First-principles data

Within DFT (r2SCAN), HP-Bi2O3 is found to have a bulk modulus of 42 GPa. Experimentally, Bi2O3 (P31c) has a bulk modulus of 32.8 GPa (equation of state from high-pressure diffraction). Within r²SCAN+rVV10, AcIn4 in Imma is found to have a bulk modulus of 54 GPa. Within DFT (r2SCAN), Fe2MnGe in Fm-3m is found to have a bulk modulus of 134 GPa. La2O4Zn in Pnma was studied in DFT (r2SCAN), where its bulk modulus equals 94 GPa. Within r²SCAN+U, Fe-langasite Fe3O14Si2Sr3Ta is found to have a bulk modulus of 98 GPa. Within r²SCAN+U, Mg2MnNb2O8 in C2/c is found to have a bulk modulus of 143 GPa. Within r²SCAN+rVV10, BaMg5Sb4 in P-3m1 is found to have a bulk modulus of 44 GPa. Within DFT (r2SCAN), ordered Mg0.2Zn0.8S in P3m1 is found to have a bulk modulus of 74 GPa.